Calculated properties

Within PBE, CrSeCl (P3m1) is found to have a density of 3.60 g/cm³ and a cohesive energy of 3.56 eV/atom.

Rb₂Sr₂Co₂O₇ (P3̄1m) was studied in r²SCAN+U, where its net magnetic moment equals 0.0 μB/atom.

Cs₂LiLaF₆ (Fm3̄m) was studied in r²SCAN0, where its net magnetic moment equals 0.0 μB/atom.

Within r²SCAN, KAg₃O₂ (Ibam) is found to have a density of 6.03 g/cm³, an energy above competing phases of 16 meV/atom and a cohesive energy of 3.03 eV/atom.

Within r²SCAN+U, CsFeO₂ (P4₁2₁2) is found to have a largest atomic moment of 3.67 μB, a magnetisation of 0.00 T and a lead of parallel spins over the best other order of -355 meV per magnetic atom. Measurements on CsFeO2 (Pbca) find an ordered moment of 3.9 μB (for Fe, neutron powder diffraction).

Within r²SCANh, barium zinc orthosilicate (BaZnSiO₄) (P6₃) is found to have a formation energy of -2.8 eV/atom.

La₄InI₅ (C2/m) was studied in optB86b-vdW, where its formation energy equals -1.2 eV/atom.

FeNbTe₃ (P2₁/m) was studied in r²SCAN+rVV10, where its formation energy equals -0.4 eV/atom.

YRh₃ (Pm3̄m) was studied in PBE, where its density equals 9.98 g/cm³, its energy above competing phases equals 94 meV/atom, its cohesive energy equals 5.81 eV/atom and its states at Fermi level equals 1.01 per eV per atom.

Sc₄Pt₄Si₇ (I4/mmm) was studied in r²SCAN, where its formation energy equals -0.8 eV/atom.

MnThF₆ (Pmn2₁) was studied in r²SCAN+U, where its formation energy equals -3.9 eV/atom.

Within r²SCAN+U, NiAc₂O₄ (I4/mmm) is found to have a volume of 15 Å³/atom.

InAlTe2 (I4cm) was studied in r²SCAN+rVV10, where its formation energy equals -0.5 eV/atom.

Within PBE, Li₂YCuAs₂ (P3m1) is found to have a formation energy of -0.9 eV/atom.

CaY₂Te₂Se₂ (P2/m) was studied in HSEsol, where its net magnetic moment equals 0.0 μB/atom.

NaIn₂ (Fd3̄m) was studied in r²SCAN, where its density equals 5.13 g/cm³, its energy above competing phases equals 39 meV/atom, its cohesive energy equals 2.12 eV/atom and its states at Fermi level equals 0.49 per eV per atom.

V₂SiO₄ (Fd3̄m) was studied in PBE, where its volume equals 10 Å³/atom.

ordered Ba₀.₅Sr₀.₅Fe₂O₄ (Cmc2₁) was studied in r²SCAN, where its formation energy equals -2.2 eV/atom.

Be₂SiON₂ (I4̄m2) was studied in r²SCAN, where its net magnetic moment equals 0.0 μB/atom.

Within r²SCAN+U+rVV10, molybdenum(II) chloride (MoCl₂) (I4/mmm) is found to have a volume of 25 Å³/atom. In the lab, MoCl2 (Cmce) shows a volume of 24.79 Å³/atom (diffraction).

Within r²SCAN with spin-orbit coupling in second variation, Zn₂AlCr₃Te₈ (R3̄m) is found to have an orbital moment of the most magnetic atom in r2SCAN of 0.016 μB.

NaPrTiO4 (P4/nmm) was studied in r²SCAN, where its volume equals 13 Å³/atom.

Within DD-r²SCANH with spin-orbit coupling, LiSrN (P4₂/mmc) is found to have a calculated band gap of 1.6 eV.

Cs₂Sn₂S₅ (C2) was studied in HSE06, where its calculated band gap equals 2.9 eV.

Within PBE, YbClF (P4/nmm) is found to have a volume of 18 Å³/atom.

Within r²SCANh, Na2PtH4 (P4/mmm) is found to have a formation energy of -0.5 eV/atom.

Mg2Hf5O12 (P1) was studied in r²SCAN, where its net magnetic moment equals 0.0 μB/atom.

Within an optimally tuned hybrid with spin-orbit coupling, chalcopyrite copper aluminum disulfide is found to have a calculated band gap of 3.5 eV. As measured, it has a band gap of 3.5 eV (chalcopyrite).

MnPS₄ (C2/m) was studied in r²SCAN+rVV10, where its largest atomic moment equals 3.68 μB, its magnetisation equals 0.38 T, its size of the spin polarisation at Fermi level equals 100 % and its lead of parallel spins over the best other order equals 11 meV per magnetic atom.

Within PBEsol+DMFT at 600 K, LiCoBO₃ (P1̄) (double counting: following, kelvin: 600) is found to have a magnetic ions' share of the states at the poorer edge of the gap by DMFT, taken as 0 if there is no gap or a wide band sets it of 88 % and a mean lasting moment of the Co atoms by DMFT of 2.9 μB.

Within r²SCAN, Li3Mn2Fe3O8 (P-42m) is found to have a net magnetic moment of 0.2 μB/atom.

Within r²SCAN+U, Ba₃FeOsO₇ (I4mm) is found to have a net magnetic moment of 0.0 μB/atom.